Task: estimate the r2SCAN+rVV10 result for monoclinic Cu₂PdTe₆(010) surface (P2₁/c).
Answer: work function 4.8 eV

Q: What does r²SCAN give for langbeinite-type Rb₂Ca₂(SO₄)₃?
A: The density is 3.00 g/cm³, the energy above competing phases is 2 meV/atom and the cohesive energy is 4.82 eV/atom.

Task: estimate the r²SCAN result for the (112) surface of PdIn3 (Cmcm) (remark: perhaps lowered by a distortion).
Answer: surface energy 0.6 J/m²

Q: What does r²SCAN give for tetragonal SmTiPt₆(111) surface (P4/mmm)?
A: The surface energy is 2.0 J/m².

Task: estimate the r2SCAN+U result for orthorhombic MgNiSiO₄ (Imma).
Answer: volume 9 Å³ per atom

Task: estimate the r²SCAN result for tetragonal MgFeGaO₄ (P4₁22).
Answer: largest atomic moment 3.92 μB, magnetisation 0.00 T and lead of parallel spins over the best other order -14 meV per magnetic atom

Q: What does r2SCAN+U+rVV10 give for 4H-SrMnO3 (P63/mmc)?
A: The volume is 12 Å³ per atom.
In the lab, SrMnO3 (P63/mmc) shows a volume of 11.64 Å³/atom (diffraction).

Task: estimate the a hydrogen-like model (on r2SCAN+rVV10's band mass) result for the point defect Fᵢ in tetragonal CdSnSb₂ (I4̄2d) (remark: a hydrogen-like estimate).
Answer: defect's acceptor level, above the valence-band top 0.06 eV and defect's deepest level, from the nearer band edge 0.06 eV

Q: What does r²SCAN give for PtSi (P4/nmm)?
A: The volume is 15 Å³ per atom.
As measured, PtSi (Pnma) has a volume of 14.95 Å³/atom (diffraction).

Task: estimate the r2SCAN+U+rVV10 result for orthorhombic CuCrO₄ (Cmcm).
Answer: largest atomic moment 0.73 μB, magnetisation 0.00 T and lead of parallel spins over the best other order -2 meV per magnetic atom

Q: What does r2SCAN+rVV10 give for ZnIn2SnAs4 (I-42m)?
A: The elongation of the equilibrium shape is 1.05, the flatness of the equilibrium shape is 1, the share of the equilibrium shape on its main form of face is 52 %, the mean surface energy of the equilibrium shape is 0.767 J/m², the formation energy of a 5 nm particle is -0.136 eV per atom and the sphericity of the equilibrium shape is 0.94.

Task: estimate the r²SCAN result for BaIr2Ga2 (Fddd).
Answer: bulk modulus 94 GPa

Q: What does HSE give for Ag2CuSbSe4 (I-4)?
A: The calculated band gap is 0.3 eV.

Q: What does r²SCAN give for cubic Ti₃ON₃(310) surface (I4̄3m)?
A: The work function is 3.8 eV.

Q: What does the study of a defect in HSE06 (with r2SCAN+rVV10's lattice and size correction) give for the point defect Mo_In in rhombohedral CdInPS (R3m)?
A: The defect's donor level by HSE06, below the conduction-band bottom is 0.19 eV and the defect's deepest level by HSE06, from the nearer band edge is 0.19 eV.

Q: What does r²SCAN give for orthorhombic ThFeAl₄ (Pmma)?
A: The formation energy is -0.4 eV per atom.